According to r²SCAN+rVV10, CsTc3Te3 (P63/m) (remark: the magnetic order is undecided) has a magnetic moment of 0.00 μB per atom.
At the DFT (PBE) level, tetragonal CsLiS (P4/nmm) shows a magnetic moment of 0.00 μB per atom.
At the r²SCAN+rVV10 level, tetragonal SnS2 (tin(IV) sulfide) (I-42d) shows a magnetic moment of 0.00 μB per atom.
At the r2SCAN meta-GGA level, tetragonal AsSU (P4/nmm) (remark: the magnetic order is undecided) shows a magnetic moment of 0.90 μB per atom. Experimentally, it has a saturation moment per atom of 0.39 μB (4.2 K, spontaneous moment from easy-axis magnetisation).
According to DFT (PBE), monoclinic CsInSe2 (C2) has a magnetic moment of 0.00 μB per atom.
According to r2SCAN meta-GGA, Mg3Cd5B4 (P-6m2) has a magnetic moment of 0.00 μB per atom.
At the DFT (PBE) level, orthorhombic O9Sr4V3 (Immm) shows a magnetic moment of 0.00 μB per atom.
At the DFT (PBE) level, monoclinic I5K4Tl (C2/m) shows a magnetic moment of 0.00 μB per atom.
At the DFT (PBE) level, hexagonal B10Er3V2 (P6/mmm) (remark: 4f moments left out) shows a magnetic moment of 0.00 μB per atom.
At the r2SCAN meta-GGA level, orthorhombic Al2Sr3Zn2 (Immm) shows a magnetic moment of 0.00 μB per atom.
According to r2SCAN meta-GGA, hexagonal RaO (radium oxide) (P63/mmc) has a magnetic moment of 0.00 μB per atom.
According to DFT (PBE), orthorhombic AlBi2Cs2Na (Ibam) has a magnetic moment of 0.00 μB per atom.
According to r2SCAN meta-GGA, LiAlSi4O10 (P2/c) has a magnetic moment of 0.00 μB per atom.
According to DFT (PBE), orthorhombic BaCoEr2O5 (Immm) (remark: 4f moments left out) has a magnetic moment of 0.00 μB per atom.
According to r²SCAN+rVV10, CsGaS2 (I222) has a magnetic moment of 0.00 μB per atom.
At the r2SCAN meta-GGA level, tetragonal Fe12Sc (I4/mmm) shows a magnetic moment of 2.33 μB per atom.
At the PBE0 level, orthorhombic BiCsSn (Imm2) shows a magnetic moment of 0.00 μB per atom.
According to r²SCAN+rVV10, monoclinic SrTe4Y2 (P2/m) has a magnetic moment of 0.00 μB per atom.
According to r²SCAN+U, cubic Cs2F6TlV (Fm-3m) has a magnetic moment of 0.20 μB per atom.
According to r2SCAN meta-GGA, tetragonal KMo2O8Y (P422) has a magnetic moment of 0.00 μB per atom.
At the r²SCAN+U level, orthorhombic F17Mn6Rb5 (Cmmm) shows a magnetic moment of 0.00 μB per atom.
According to HSE06 hybrid DFT, RbKNb2O6 (Imm2) has a magnetic moment of 0.00 μB per atom.
According to r²SCAN+rVV10, tetragonal Br2Cs4Pd (I-42d) has a magnetic moment of 0.00 μB per atom.
At the r²SCAN+rVV10 level, BeBO2Br (P21) shows a magnetic moment of 0.00 μB per atom.
According to r²SCAN+rVV10, spinel cadmium indium sulfide has a magnetic moment of 0.00 μB per atom.
At the r2SCAN meta-GGA level, CsAuCl2 (Pa-3) shows a magnetic moment of 0.00 μB per atom.
According to DFT (PBE), orthorhombic BNiTa (Cmcm) has a magnetic moment of 0.00 μB per atom.
According to DFT (PBE), cubic CoFe2Ni (Fm-3m) has a magnetic moment of 2.01 μB per atom.
According to r2SCAN meta-GGA, hexagonal Cs3FeS3 (P-62m) has a magnetic moment of 0.00 μB per atom.
At the r2SCAN meta-GGA level, tetragonal BReSi2W4 (I4/mcm) shows a magnetic moment of 0.00 μB per atom.
At the r2SCAN meta-GGA level, beta-sodium azide shows a magnetic moment of 0.00 μB per atom.
At the r²SCAN+rVV10 level, tetragonal Cl5NRbRe (I4/mmm) shows a magnetic moment of 0.00 μB per atom.